DFT results

* 1T-TiTe2, freestanding sheet, 3-layer stack: r2SCAN+D3(BJ) electron work function 4.97 eV; vs experiment: TiTe2 (1T-CdI2 type, P-3m1): work function 5.5 eV ((001) face, very-low-energy electron diffraction)
* Ti4InSnC2(11-20) (P-6m2), 6.2 Å slab: HSE calculated band gap 0.00 eV
* Al5As3Sb2(010) (Cm), 8.3 Å slab: HSE E_surf 0.68 J/m2
* Sr4MgZnSbAs3 (Cm): HSE calculated band gap 1.09 eV
* ZrSiO4 (I4_1/amd), Be dopant on a Si site, site fraction 1/8: GGA-PBEsol net μ_spin per cell 1.928 μ_B, highest spin magnetic moment among all atomic sites 0.268 μ_B
* RbMg4Sb3 (R-3m), neutral Sb vacancy defect (4-fold site), 32-atom supercell: r²SCAN mean radial displacement of the defect's first coordination shell (positive outward) 0.018 Å, maximum host-atom displacement 0.381 Å
* ZrGaAl2 (P4/mmm), Hf dopant on a Zr site, site fraction 1/8: HSE density of states within about 0.4 eV of the Fermi energy 0.355 states/eV per atom
* Hf3TaRu2 (P4/mmm), neutral Ta vacancy, 24-atom cell, from the pure elements: PET-OMat-S (machine-learned potential) energy of formation 2.09 eV
* WAl5 (P6_322), Re dopant on a W site, site fraction 1/6: LAK density of states within about 0.4 eV of the Fermi energy 0.188 states/eV per atom
* InSb2Se (R3m): r²SCAN density of states within about 0.2 eV of the Fermi energy 0.380 states/eV per atom, average v_F 5.991 10⁵ m/s
* CsLuTe2(11-20) (P6_3/mmc), 8.8 Å slab: GGA-PBEsol E_surf 0.39 J/m2
* La3Co2In4 (P3), Zn dopant on an In site (next to 3 In and 6 La), site fraction 1/12: mBEEF (remark: doubtful: it includes the strain energy of another functional's geometry) ΔE_sub 0.25 eV